Calculated properties

compound  space group  lab value  theory  calculated band gap [eV]
chalcopyrite CuBS2  -  band gap 3.61 eV (powder, UV-Vis diffuse reflectance)  B3LYP  3.40
V17S32  C2/m  -  HSE06  0.00
cubic BaTiO3  Pm-3m  band gap 3.41 eV (thermal gap from high-temperature equilibrium conductivity (above 600 C), conductivity minimum vs PO2)  HSE06  3.22
GdAg15Al7B8O32H  P1, No. 1  -  HSE06  2.49
TlReO4  I41/amd  -  HSE06  4.31
AlNaTe2  I4/mcm, No. 140  -  DD-RSH-CAM with spin-orbit coupling  2.22
CdBaSiTe4  I222, No. 23  -  HSE06  1.35
Al2MgN2  P63/mmc, No. 194  -  HSE06  1.63
Ti4CrO11  P21/m, No. 11  -  HSE06  2.29
BaGa4Se7  Pc  band gap 2.64 eV  an optimally tuned hybrid with spin-orbit coupling  3.03
Gd4NiHf2O12  P-1  -  HSE06  2.39
Nb2Cd2O7  I41md, No. 109  -  HSE06  3.59
GdSiSe3  P21/c, No. 14  -  HSE06  2.65
Ba10O26P6  P-1, No. 2  -  HSE06  4.53
ZnTiO3  Imma  ZnTiO3 (R-3): band gap 3.1 eV  PBE0  4.93
Ta7Ni3O20  C2/m, No. 12  -  r2SCAN  0.46